First-principles data

MnFeNiGa in F-43m, under 2.5 GPa by HSE06 hybrid DFT (remark: doubtful: the run may have ended in a false, metastable or unconverged electronic or spin state) => magnetic moment 1.75 μB/atom [measured: MnFeNiGa (F-43m) at ambient pressure: saturation moment per atom 0.8625 μB (5 K, SQUID magnetometry)]
Sc2CoPd in P4/mmm by r2SCAN meta-GGA => magnetic moment 0.20 μB/atom
NiSnF6 in R-3, uniaxially strained by -3% along [0001] by r2SCAN meta-GGA => magnetic moment 0.25 μB/atom
Ni8Sn in I4/mmm by DFT (PBEsol) => magnetic moment 0.26 μB/atom
CrCu5 in Cmmm by AM05 (remark: not the ground state) => magnetic moment 0.61 μB/atom
CoGa in P213 by r2SCAN+rVV10 => magnetic moment 0.47 μB/atom
LuFeNO in P4/mmm by DFT-LDA => magnetic moment 0.92 μB/atom
Na3MnH6 in R-3, -1.2% biaxial strain in the (11-20) plane by AM05 => magnetic moment 0.20 μB/atom